[vdW-DF3-opt1] Sc3Ru2Co [No. 123]: calculated band-gap energy = 0.00 eV
[PBEsol] Ni2Sn3 [No. 167]: DOS near E_F (about ±0.2 eV) = 0.480 states/eV per atom
[GAM] ZrPd2Si2 [Cmc21], (010) surface, 11.2 Å film: workfunction = 4.18 eV
[r2SCAN+D3(BJ)] Pt5Se6Te4 [No. 164]: a = 3.870 angstrom, unit cell dimension c = 25.69 angstrom
[PET-OMat-S (machine-learned potential)] Hf2V3Fe(10-10) surface [No. 194], 4.4 Å film: surface energy σ = 2.22 J m-2
[MACE-MPA-0 (machine-learned potential)] Ca4Sn2S3O5 [No. 6]: volume per atom = 17.7 A^3/atom
[r2SCAN] tin disulfide (SnS2) [No. 227]: heat of formation = -0.50 eV atom⁻¹; vs experiment: SnS2 (P-3m1): formation enthalpy -167 kJ/mol (298 K)
[r2SCAN] CsNa5Bi2 [No. 156]: calculated energy of the lowest unoccupied state relative to the highest occupied state = 0.037 eV
[r2SCAN] In3Al2N2P3 [Imm2]: volume per atom = 19.0 A^3/atom
[MACE-MPA-0+D3(BJ) (machine-learned potential)] Sr2ZnO2I2 [I4/mmm], sheet, 3 layers: cleaving energy = 0.34 J m-2
[HSE06] B5N4P [I-4m2]: calculated largest spacing between adjacent energy levels near the Fermi level = 1.396 eV, calculated energy of the lowest unoccupied state relative to the highest occupied state = 1.396 eV
[r2SCAN] Zr2TiSe6 [P-31m], sheet, 2 layers: IP = 5.72 eV
[SevenNet-0 (machine-learned potential)] TlHfS2F(010) surface [No. 11], 12.7 Å film: surface energy σ = 0.43 J m-2
[PBEsol] Ag6Al, (101) thin film, about 9 Å thick ({771} on the underlying cubic axes), with Cu for the outermost Ag: average nearest-neighbor distance = 2.669 angstrom, vertical distance between the top and bottom atoms = 7.404 angstrom, separation between a replacement atom and the closest atom in the rest of the thin film = 2.433 angstrom
[SCAN] BaPbAl4O8 [Pm] (remark: doubtful): electron effective mass m* = 4.27 m_e
[HSE06] TcSi [P213], Pb substituting for Si, 1 in 16: energy of substitution = 3.81 eV
[SCAN+rVV10] Y2NCl3 [Pbcn], neutral Cl vacancy (3-fold site), 24-atom cell, from the pure elements (remark: doubtful: it includes the strain energy of another functional's geometry): formation energy = 4.78 eV
[PBEsol] AlB2-type chromium diboride: DOS near E_F (about ±0.4 eV) = 0.749 states/eV per atom, spin polarisation of the electronic states near the Fermi level = 44.25 %, maximum atom-resolved spin moment = 0.631 μB; vs experiment: ordered moment 0.5 μB (hexagonal C32 (AlB2-type), single crystal, for Cr, neutron scattering)
[r2SCAN] hafnium silicate (HfSiO4) [No. 141], sodium substituting for hafnium, 16.7% Na: a = 6.573 angstrom, unit cell dimension c = 6.069 angstrom, average distance from the dopant site to its 8 nearest neighbors = 2.350 angstrom, lattice volume change on a per-atom basis = 2.262 %
[HSE06] LaTaN2O [Pmc21], Lu substituting for La (8-fold site), 1 in 8: calculated largest spacing between adjacent energy levels near the Fermi level = 2.068 eV, calculated energy of the lowest unoccupied state relative to the highest occupied state = 2.068 eV; vs experiment: undoped LaTaN2O (perovskite): optical gap 2.0 eV (powder, 298 K, diffuse reflectance onset)
[r2SCAN+rVV10] BaSr3O4 [No. 221], bromine substituting for oxygen (next to 2 Ba and 4 Sr), 1 in 16 (remark: doubtful: the moment doesn't fit the electron count, so bands are partly filled on this k-mesh): total magnetization of the cell = 0.694 μB, maximum atom-resolved spin moment = 0.016 μB
[rev-vdW-DF2] CuHg2GaTe4 [No. 121], nickel substituting for copper, 1 in 4: calculated energy of the lowest unoccupied state relative to the highest occupied state = 0.000 eV
[r2SCAN] Ti2PtSi2 [P4/mbm], (100) surface, 9.3 Å film: surface energy σ = 2.12 J m-2
[PBEsol] NpCl4 [I41/amd]: magnetic moment per atom = 0.60 μ_B/atom
[LDA] Hf3Zr3IrSb2 [No. 157]: DOS near E_F (about ±0.4 eV) = 0.779 states/eV per atom
[PBEsol] HfSnPtS6, 2D sheet: IP = 6.52 eV
[r2SCAN] V2WMoS8 [No. 156], neutral vanadium self-interstitial, 36-atom cell (remark: doubtful): DOS near E_F (about ±0.4 eV) = 0.358 states/eV per atom, spin polarisation of the electronic states near the Fermi level = -1.24 %, total magnetization of the cell = 4.606 μB, maximum atom-resolved spin moment = 2.024 μB
[vdW-DF3-opt1] Ti3AuAl2(110) surface [No. 123], 8.0 Å film: calculated band-gap energy = 0.00 eV
[PBEsol+DMFT] Co3Zn(110) surface [No. 123], 7.1 Å film: largest screened d-shell local moment in the paramagnetic phase = 1.484 μB, maximum equal-time d-shell moment = 1.826 μB, mass enhancement factor = 3.704
[HSE06] LuH2O2Cl [No. 11], neutral vacancy on the chlorine sublattice, 24-atom cell: mean outward displacement of first-shell atoms from the defect site = 0.010 angstrom, largest host-atom relaxation distance = 0.055 angstrom
[r2SCAN+rVV10] SrMnTeO6 [No. 149]: maximum atom-resolved spin moment = 2.629 μB
[HSE06] La2TaNbO8 [No. 8]: ΔE_mix vs. Cmc21 LaTaO4 and Cmc21 LaNbO4 = 0.582 meV per atom